According to DFT (PBE), NbRuSr2O6 (P4/mmm, #123) (-2% axial strain in the [001] direction) has a calculated band gap Eg of 0.0 eV.
According to DFT (PBEsol), NiPd3Si8 (Cmmm, #65) has a calculated band gap Eg of 0.0 eV.
At the PW91 level, TaCuO3 (R-3c, #167) shows a calculated band gap Eg of 0.8 eV. In the lab, it shows a band gap of 2.23 eV (powder, diffuse reflectance).
According to r2SCAN meta-GGA, Au2Sr (P6/mmm, #191) has a calculated band gap Eg of 0.0 eV.
According to r2SCAN+D3(BJ), Mg2Cd2STe3 (Pmm2) has a calculated band gap Eg of 1.6 eV.
At the DFT (PBEsol) level, Cs2S3 (Cmc21) shows a calculated band gap Eg of 1.3 eV.
According to DFT (PBEsol), cubic spinel In2ZnO4 has a calculated band gap Eg of 1.1 eV.
At the r2SCAN meta-GGA level, AuLiF6 (R-3, #148) shows a calculated band gap Eg of 2.6 eV.
At the GW (G0W0@PBE) level, Ba2ScNbO6 (Pmm2) shows a calculated band gap Eg of 2.7 eV.
At the HSE06 hybrid DFT level, Pt4Se7Te (Cm, #8) shows a calculated band gap Eg of 0.0 eV.
At the GW (G0W0@PBE) level, SnGeO4 (Cmmm) (+2.25% shear strain between [010] and [001]) shows a calculated band gap Eg of 2.1 eV.
According to HSE06@PBE, GaAl2P2As (Cm) (+2% biaxial strain in the (001) plane) has a calculated band gap Eg of 2.0 eV.
According to HSE03, fluorite CaF2 has a calculated band gap Eg of 9.2 eV. Measurements on it find a band gap of 12.0 eV.
According to vdW-DF2, BeInN (P21/c, #14) (same cell size and shape as LiBeN) has a calculated band gap Eg of 0.0 eV.
At the HSE06 hybrid DFT level, Al3Sc2BN6 (P3m1, #156) (same cell size and shape as Ga2Al3BN6) shows a calculated band gap Eg of 3.3 eV.
At the PBE0@PBE level, SiO2 (Fd-3m) shows a calculated band gap Eg of 8.0 eV. When SiO2 (quartz, P3121) is measured, the band gap is 9.0 eV (approximate).
According to rSCAN, HfNbGe2Si2 (C2) has a calculated band gap Eg of 0.0 eV.
According to DFT (PBEsol), TiZrH2 (Pm, #6) has a calculated band gap Eg of 0.0 eV.
At the GLLB-SC level, monoclinic MoRb2O4 (+1.5% axial strain in the [100] direction) shows a calculated band gap Eg of 6.9 eV.
At the optB86b-vdW level, Sn5Ge3O8 (P4mm, #99) (P4mm ordering, 50% unlike pairs) shows a calculated band gap Eg of 0.8 eV.
At the HSE03 level, SrPbNb2O6 (P4/mmm) shows a calculated band gap Eg of 0.0 eV.
According to GW (G0W0@PBE), ZnSr2N2 (I4/mmm, #139) (under biaxial strain of +2% in the (001) plane) has a calculated band gap Eg of 1.7 eV.
According to HSE06@PBE, In3GaP4 (P-43m) has a calculated band gap Eg of 1.6 eV. When In0.75Ga0.25P (P63mc) is measured, the band gap is 1.6 eV (nanostructure, 10 K, photoluminescence assigned to band-to-band emission).
According to PBE0@PBE, NaLaHf2O6 (Fm-3m) has a calculated band gap Eg of 5.6 eV.
According to PBEsol+D3, AlPN2 (P-6m2) has a calculated band gap Eg of 0.0 eV.
According to HSEsol, an atomically thin sheet of P2Se3 (uniaxial strain εyy = -1%, y in-plane and ⊥ shortest lattice vector) has a calculated band gap Eg of 2.6 eV.
According to r2SCAN meta-GGA, ZnMg5O6 (P2/m, #10) has a calculated band gap Eg of 4.2 eV.
At the HSE06 hybrid DFT level, PbSiO3 (Pm-3m) shows a calculated band gap Eg of 2.8 eV.
According to PBE+D3(BJ), MoSSe (P-6m2, #187) (under biaxial strain of -0.8% in the (0001) plane) has a calculated band gap Eg of 0.8 eV. As measured, MoSSe (P3m1) has a band gap of 1.96 eV (film, 1 layer, 13 K, scanning tunnelling spectroscopy).
At the B3LYP level, InLiTe2 (P3m1, #156) ((0001)-plane biaxial strain: +2.25%, cell clamped out of plane) shows a calculated band gap Eg of 0.9 eV. Experimentally, unstrained InLiTe2 (tetragonal, I-42d) has a band gap of 1.5 eV (direct).
At the HSE06 hybrid DFT level, NbKCl6 (F-43m, #216) (under biaxial strain of +2.4% in the (001) plane) shows a calculated band gap Eg of 3.0 eV.
At the HSE06@PBE level, Zn4PbSe5 (Imm2, #44) shows a calculated band gap Eg of 1.6 eV.